When Pd3HgPbS2 [R-3m] is calculated with DFT (r2SCAN), the D_calc is 9.28 g/cm^3, the decomposition energy (negative if stable) is 14 meV per atom, the cohesive energy is 3.48 eV atom⁻¹ and the total DOS at the Fermi energy is 0.27 per eV per atom.

When RbPb2IO6 [R3] is calculated with r2SCAN+rVV10, the D_calc is 7.58 g/cm^3, the decomposition energy (negative if stable) is 30 meV per atom and the cohesive energy is 3.64 eV atom⁻¹.

When In2P2S6 [R3] is calculated with r2SCAN+rVV10, the hole effective mass in the heaviest direction is 3.44 m_0, the splitting between the top two valence bands at the VBM is 1.22 eV, the minimum interband spacing to the next-higher band over near-edge electron states is 1.36 eV and the smallest vertical energy distance from the hole band to the next band near the VB edge is 0.87 eV.

We ran HSE06 with spin-orbit coupling on PbLa2S4 [P2221] and found that its difference between the direct and fundamental band gaps (HSE06+SOC) is 0.20 eV and its SOC-induced band gap narrowing (HSE06) is 0.25 eV.

When Cs2AgInCl6 double perovskite is calculated with r2SCAN+rVV10, the calculated lowest direct bandgap is 1.54 eV.

When Ba3NbN3 [P63/m] is calculated with DFT-PBEsol, the ΔEf is -0.82 eV atom⁻¹.

We ran DFT (r2SCAN) on In3GaSn [P2_1/m] and found that its calculated VBM–CBM gap is 0.00 eV.

We ran DFT (r2SCAN) on CaMg2N2 [P-3m1] and found that its r2SCAN-calculated ε_inf is 5.18.

We ran rev-vdW-DF2 on Lu2O2IBr [Pmm2] and found that its ΔEf is -2.81 eV atom⁻¹.

When Na3AlF6 [Fm-3m] is calculated with r2SCAN+rVV10, the ΔEf is -3.36 eV atom⁻¹. Experimentally, Na3AlF6 (II) has a formation enthalpy of -3309.5 kJ/mol.

When LiMgIn [I4mm] is calculated with DFT (r2SCAN), the flat-surface absorptance averaged over the solar spectrum is 26 %, the −ε1/ε2 at 350 nm is 1.95, the spectral reflectance at 350 nm is 78 %, the T_vis (daylight, 10 nm thick film) is 13 % and the polarization-dependent reflectance difference (350 nm) is 2 points.

When Sc2MgRu [P4/mmm] is calculated with DFT-PBEsol, the ρ(300 K) is 16.1 μΩ·cm.

We ran DFT (r2SCAN) on Ca3Au3BiAs2 [P-62m] and found that its volume is 22.8 Å³/atom.

When Ta3MoNi4Si4 [Pm] is calculated with DFT (r2SCAN), the B0 is 239 GPa.

When alpha-GaPO4 [P3121] is calculated with DFT-PBEsol, the magnetization M is 0.00 Bohr magnetons per atom.

We ran r2SCAN+rVV10 on NiTeO4 [Cmmm] and found that its average electron effective mass is 0.43 m_0.

When Na3Ba2N [P-3m1] is calculated with phonons alone in r2SCAN, at 300 K, the r2SCAN electron mean free path at 300 K is 14.2 nm.

We ran hybrid DFT (HSE06) on CaLaInBr6 [P-6] and found that its calculated VBM–CBM gap is 3.26 eV.

When CaGa2As2 [R-3m] is calculated with r2SCAN+rVV10, the DOS effective mass of electrons mde is 0.51 m_0, the electron effective mass in the lightest direction is 0.21 m_0, the maximum directional electron effective mass is 0.25 m_0, the energy of the next band above the CBM at the same k-point, relative to the CBM is 0.53 eV, the hole density-of-states effective mass is 0.15 m_0 and the smallest principal effective mass of holes is 0.05 m_0.

When La2PI2 [P-3m1] is calculated with DFT-PBEsol, the ratio of the resistivity along the least conductive direction to that along the most conductive is 43.04, the e-ph-limited resistivity at 300 K, minimised over current direction is 28.07 μΩ·cm, the line resistivity at 8 nm linewidth and 300 K (square cross-section) is 46.3 μΩ·cm, the Drude transport lifetime τtr at T = 300 K is 16.5 fs, the Drude plasma frequency ωp from PBEsol is 2.67 eV and the phonon contribution to the electrical resistivity at 77 K (Ziman formula) is 7.32 μΩ·cm.

We ran hybrid DFT (HSE06) on Nb2O5 [I-4] and found that its calculated VBM–CBM gap is 3.69 eV. As measured, Nb2O5 (amorphous) has a band gap of 3.4 eV.

We ran r2SCAN+rVV10 on NaPb2Br5 [I4/mcm] and found that its ΔEf is -1.19 eV atom⁻¹.

We ran DFT (r2SCAN) on ordered TiSb0.5P0.5 [P6_3/mmc] and found that its lowest principal value of ρe-ph at 300 K from the r2SCAN functional is 27.10 μΩ·cm.

When Cu3Ga7S12 [P-4] is calculated with HSE06+D3, the calculated VBM–CBM gap is 2.02 eV.

We ran r2SCAN+rVV10 on HgInSb [P6_3/mmc] and found that its min. plasma freq. over all directions is 2.86 eV, its max. eigenvalue of the ωp tensor is 4.17 eV, its r.m.s. velocity on the Fermi surface is 7.95 10⁵ m/s, its resistivity scaling figure of merit ρ0 × λ is 30.5 10⁻¹⁶ Ω m², its resistivity–mean free path product along the most favorable axis is 26.5 10⁻¹⁶ Ω m² and its resistivity–mean free path product along the least favorable axis is 44.1 10⁻¹⁶ Ω m².

We ran r2SCAN+rVV10 on In2TiF6 [Fm-3m] and found that its ΔEf is -2.85 eV atom⁻¹.

When Li3MgPd2Si2 [R3m] is calculated with DFT (r2SCAN), the volume is 13.6 Å³/atom.

When Cs2ZrF6 [Fm-3m] is calculated with DFT-PBEsol, the volume is 21.7 Å³/atom. In experiments on Cs2ZrF6 (P-3m1), the volume is 19.81 Å³/atom (diffraction).

When H2SO4 [C2/c] is calculated with r2SCAN+D4, the stabilisation energy of the polar phase relative to the non-polar reference is 0.0 meV per atom and the barrier height ΔE for switching the polarization from +P to −P is 0.0 meV per atom.

When Mg2Zn2Ta2O9 [P3c1] is calculated with r2SCAN+rVV10, the ΔEf is -2.75 eV atom⁻¹.

When Bi2SnS4 [R-3m] is calculated with DFT (r2SCAN), the electronic part of the relative permittivity (εel) is 13.04, the frequency of the lowest-lying optical mode is 29 cm⁻¹ and the top of the phonon spectrum at Γ with the LO–TO correction applied is 258 cm⁻¹.

We ran r2SCAN+rVV10, from the Fermi surface on Ca3LaPd4N4 [P4/mmm] and found that its average plasma frequency is 3.87 eV.